Computed values

La2S3 (R-3c) | PET-MAD-S 1.6 (machine-learned potential) | stiffness matrix element C44: 19.05 GPa | polycrystalline Poisson's ratio ν (Hill average): 0.347 | polycrystalline longitudinal sound velocity: 4.337 km s⁻¹ | transverse sound velocity v_t of the polycrystalline aggregate: 2.096 km s⁻¹ | Θ_D (elastic): 226.1 K [experiment: La2S3 (I-43d): Debye temperature = 320 K (calorimetric, adiabatic calorimetry)]
In2PdRh (P4/mmm) | r²SCAN | unit cell dimension a: 3.160 angstrom | c-axis lattice parameter: 6.793 angstrom
CuAlGe (F-43m), (110) surface, 8.1 Å film | r2SCAN+D3(BJ)-ATM+SOC | vacuum work function: 4.5 eV
Al2Ti6C (Fm-3m) | PBEsol | magnetization M: 0.2 μ_B/atom
Ag5Sn (C2/m) | r2SCAN+SOC (remark: doubtful: it includes the strain energy of another functional's geometry) | formation energy per atom: 0.0 eV/atom
GaCuMg2S4 (I-42m), phosphorus on the sulfur site (PS), 1 in 16 | SevenNet-0 (machine-learned potential) | substitutional energy: 1.9 eV
AlCu2Ag (100) surface (Pmmn), 4.3 Å film | r²SCAN | γ_surf: 1.2 J/m^2
AuFrI2Cl (100) surface (I4/mmm), 12.2 Å film | PBEsol | γ_surf: 0.1 J/m^2
CmO2 (Fm-3m), Ta substituting for Cm, 1 in 8 | PBEsol | unit cell dimension a: 5.314 angstrom | ⟨d_NN⟩ (dopant site, 8-fold coordination): 2.136 angstrom | ΔV/V (per-atom volumes): -2.453 %
Ga2PdPtZr2 (11-20) surface (P-6m2), 4.5 Å film | PBEsol | density of electronic states g(E) within roughly 0.2 eV on either side of the Fermi level: 1.105 states/eV per atom
alpha-Al2O3 (R-3c), gold on the aluminum site (AuAl), 1 in 16 | mBJ | theoretical largest gap near E_F: 3.445 eV | theoretical energy gap between occupied and unoccupied states: 1.872 eV [experiment: undoped Al2O3 (α, R-3c): band gap = 8.8 eV (direct)]
Pd6Ca2Ge3 (10-10) surface (P-62m), 12.6 Å film | HSE06 | theoretical band gap: 0.0 eV
SnIrS4 (C2/m), ultrathin sheet, 2 layers | r2SCAN+SOC | density of electronic states g(E) within roughly 0.2 eV on either side of the Fermi level: 0.603 states/eV per atom
SnAl3Cu12 (P-6m2) | LDA | density of electronic states g(E) within roughly 0.4 eV on either side of the Fermi level: 0.286 states/eV per atom
Rh3TbB2 (P6/mmm), carbon on the boron site (CB), 1 in 12 | HSE06 | density of electronic states g(E) within roughly 0.4 eV on either side of the Fermi level: 0.291 states/eV per atom | spin polarization near E_F: -1.46 % | total spin magnetic moment of the cell: 35.97 μB | maximum site-projected spin moment: 6.064 μB
PtSn3S5Se3 (Pm) | optB88-vdW | theoretical largest gap near E_F: 0.700 eV | theoretical energy gap between occupied and unoccupied states: 0.700 eV
Hf6CN2 (11-20) surface (P-31m), 8.3 Å film | PBEsol | vacuum work function: 3.4 eV
BaH2O7Br2 (C2/c), neutral vacancy on the bromine sublattice (VBr), 24-atom cell | HSE06 | theoretical largest gap near E_F: 3.401 eV | theoretical energy gap between occupied and unoccupied states: 3.401 eV | total spin magnetic moment of the cell: 1 μB | maximum site-projected spin moment: 0.338 μB
CuAu-ordered CuInS2 (P-4m2), Ti substituting for In, 1 in 8 | LDA (remark: doubtful) | total spin magnetic moment of the cell: 0.000 μB | maximum site-projected spin moment: 0.000 μB
NiCoGe (10-10) surface (P-62m), 11.4 Å film | HSE06 | theoretical band gap: 0.0 eV
ordered InAs0.5Sb0.5 (Pmc21), neutral vacancy on the antimony sublattice (VSb), 32-atom cell | LDA (remark: doubtful) | total spin magnetic moment of the cell: 0.000 μB | maximum site-projected spin moment: 0.000 μB
EuZn2SiGe (Cmcm) | PET-OMat-S (machine-learned potential) | formation energy per atom: -0.4 eV/atom
MgPt4Pd4 (I4/mmm) | EAM (force field) | mean atomic volume: 15 Å^3/atom
α′-InAg3, niobium on the silver site (NbAg), 1 in 24 | MACE-MPA-0 (machine-learned potential) | substitutional energy: 1.2 eV